DFT results

Calculations on AgInClBr (#38) with LDA (VWN) (remark: doubtful) yield a hole eff. mass (directional harmonic avg.) of 0.749 mₑ.
With PET-MAD-S 1.6 (machine-learned potential), we obtain for TiB (Pnma) (-2% biaxial strain in the (001) plane) a mean atomic volume of 10.3 Å3/atom. Experiment gives unstrained TiB (Pnma) a volume of 10.67 Å³/atom (diffraction).
With PET-MAD-S 1.6 (machine-learned potential), we obtain for Ga2AlP2Sb (#156) (in the unit cell of Ga2AlAs2Sb) a Voigt–Reuss–Hill shear modulus of 37.69 GPa, an isotropic Young's modulus in the Voigt–Reuss–Hill (VRH) scheme of 89.91 GPa, a c11 of 101.0 GPa, a c12 of 23.46 GPa, a c13 of 18.86 GPa and a c33 of 115.0 GPa.
Calculations on NiAgCu2 (#166) with DFT-PBEsol yield a N(E) within ~0.2 eV of EF of 0.531 states/eV per atom, a Fermi velocity averaged over the Fermi surface of 5.471 10⁵ m/s, a spin polarization near EF of -12.76 %, a maximum spin magnetic moment on a single atom of 0.158 μ_B, a directionally averaged bare plasma frequency of 6.292 eV and an intraband plasma frequency ωp (E ∥ ab) of 6.415 eV.
Calculations on a freestanding sheet of HfSnTe4 with DFT-PBEsol yield a nearest-neighbor distance averaged over all atoms of 2.874 Å, a distance between the outermost atomic planes of 3.535 Å, a lattice parameter a of 3.903 Å, a unit-cell parameter b of 7.115 Å and an average distance from the Te site to its 3 nearest neighbors of 2.909 Å.
With DFT-PBEsol, we obtain for ordered Hg0.5Cd0.5S (#186) (in the unit cell of HgZnS2) a calculated smallest direct gap of 0.294 eV.
With DFT-PBEsol, we obtain for Li4InGe (#187) a calculated Eg of 0.00 eV.
With DFT-PBE, we obtain for rhombohedral aluminum fluoride (remark: doubtful) a mean atomic volume of 11.6 Å3/atom. In the lab, it shows a volume of 10.90 Å³/atom (diffraction).